Simulation summary

formula & symmetry & case & theory & mean atomic volume [Å^3/atom] & experimental value \\
\hline
SiGe & Pmma & - & r²SCAN & 21 & - \\
orthorhombic N3 Ti2 Zr1 & Immm & -2% [010] uniaxial strain & PBE & 10 & - \\
PdSeS & P21/c & -0.5% uniaxial strain along [001] & rVV10 & 21 & - \\
tetragonal Al7 Ni1 Pt2 Ru4 & P4mm & -1.6% [110] uniaxial strain & r²SCAN & 13 & - \\
gamma-Si$_3$N$_4$ & Fd$\bar{3}$m & +0.8% (110) biaxial strain & r²SCAN & 8 & unstrained Si3N4 (P63/m): volume 10.40 Å³/atom (295 K, diffraction) \\
hexagonal Al1 C2 Ta3 & P6$_3$/mmc & +2% [0001] uniaxial strain & r²SCAN & 13 & unstrained Al1 C2 Ta3 (P63/mmc): volume 13.32 Å³/atom (293 K, diffraction) \\
rhombohedral Ca2 Cl1 F3 & R3m & at 4 GPa & PBE & 16 & - \\
hexagonal O2 Sn1 & P6$_2$22 & - & PET-MAD-S 1.6 (machine-learned potential) & 23 & O2 Sn1 (P42/mnm): volume 11.97 Å³/atom (diffraction) \\
orthorhombic Co2 Fe1 Pt1 & Pmm2 & +1.6% [010] uniaxial strain & EAM (force field) & 12 & - \\
orthorhombic Hf1 S4 Sn1 & Imma & - & PBEsol & 23 & - \\
orthorhombic Hf1 O8 Sn3 & Cmmm & at 1.5 GPa & PET-MAD-S 1.6 (machine-learned potential) & 11 & - \\
trigonal Mg2 O3 Zn1 & P$\bar{3}$m1 & - & r²SCAN & 9 & - \\